Calculated properties

Formula & Symmetry & Case & Theory & Remark & Computed band gap [eV] & expt. \\
\hline
AlIn$_3$Ge$_4$O$_{14}$ & R$\bar{3}$m & - & RS-DDH & - & 3.83 & - \\
Ca$_2$Pd$_2$Cu & Immm & (1 0 0) surface plane, 8.5-Å-thick slab & HISS & - & 0.00 & - \\
BaPtSn$_3$ & Fmm2 & - & SCAN & - & 0.00 & - \\
CuGaTeS & Cc & - & HSE06 & - & 1.64 & - \\
BaPdSn$_3$ & I4mm & (1 0 0) surface plane, 4.9-Å-thick slab & HSE06 & - & 0.00 & - \\
ZrTi$_3$Si$_4$O$_{16}$ & C2 & - & TASK & - & 3.13 & - \\
Sc$_5$AsSe$_4$ & Immm & (1 0 0) surface plane, 3.8-Å-thick slab & HSE06 & - & 0.00 & - \\
MgLaRhSi$_2$ & I$\bar{4}$m2 & (1 0 0) surface plane, 4.1-Å-thick slab & r2SCAN & - & 0.00 & - \\
Pd$_8$AuSn$_6$ & R$\bar{3}$ & (0001) surface plane, 10.9-Å-thick slab & HSE12s & - & 0.00 & - \\
Pt2S3Se & C2/m & sheet, 2 layers & HSEsol & - & 1.71 & - \\
Fe$_6$Ni$_8$AlGa & Cmmm & - & HSE06 & - & 0.00 & - \\
Al$_3$Ga$_3$N$_5$P & P1 & - & PBEsol & - & 1.75 & - \\
ordered Pt$_2$Al$_{2.5}$In$_{0.5}$ & Cm & - & HSE06 & - & 0.00 & - \\
RaCd2P2 & P-3m1 & (11-20) surface, 8.8 Å film & HSE06 & - & 1.20 & - \\
Cs3K2AgSb2 & R-3m & - & r2SCAN+SOC & - & 1.37 & - \\
SrNi$_2$Ga$_2$ & - & slab model of the (101) surface, thickness t ≈ 12 Å (ordered-cell indices), Si substitution at the outermost Ga sites & HSE06 & - & 0.00 & - \\
MgPb$_7$S$_8$ & C2/m & - & PBEsol & - & 0.48 & - \\
V$_3$Cr$_3$Ge$_2$ & R32 & (10$\bar{1}$0) surface plane, 3.8-Å-thick slab & HSE06 & - & 0.00 & - \\
USiO$_4$ & I4$_1$/a & - & r2SCAN & doubtful & 0.00 & - \\
NbW$_5$CN$_5$ & Pm & - & r2SCAN & - & 0.00 & - \\
CsRbCaCl$_4$ & I4mm & - & HSE06 & - & 6.21 & - \\
GaAl$_2$N$_3$ & P31m & (10$\bar{1}$0) surface plane, 9.4-Å-thick slab & sX-LDA & - & 3.38 & GaAl2N3 (alloy, P63mc): band gap 4.87 eV (film, optical transmittance and reflectance) \\
SnSeTe & C2/m & (1 1 0) surface plane, 3.8-Å-thick slab & HSE06 & - & 1.84 & - \\
Rb$_2$KNb$_3$O$_9$ & P3m1 & - & HSE06 & - & 4.13 & - \\
CuMoO$_4$ & Cmcm & - & HISS & - & 4.43 & - \\
Sn4PSe3 & I4/mmm & - & PBEsol & - & 0.00 & - \\
Li2AlBSe4 & C2 & - & evGW0@r2SCAN & - & 3.95 & - \\
In2Ga2P3As & P3m1 & (11-20) surface, 4.0 Å film & HISS & - & 2.84 & - \\
NbS2 & R3m & - & TM & - & 0.00 & NbS2 (phase not stated): band gap 0 eV (a metal, no gap) \\
PtAg & P$\bar{3}$m1 & - & HSE06 & - & 0.00 & - \\
Ta$_3$W & P4/mmm & - & r2SCAN+D3(BJ)-ATM+SOC & - & 0.00 & - \\
Ag$_2$LiPO$_4$ & I$\bar{4}$ & - & HSE06 & - & 2.80 & - \\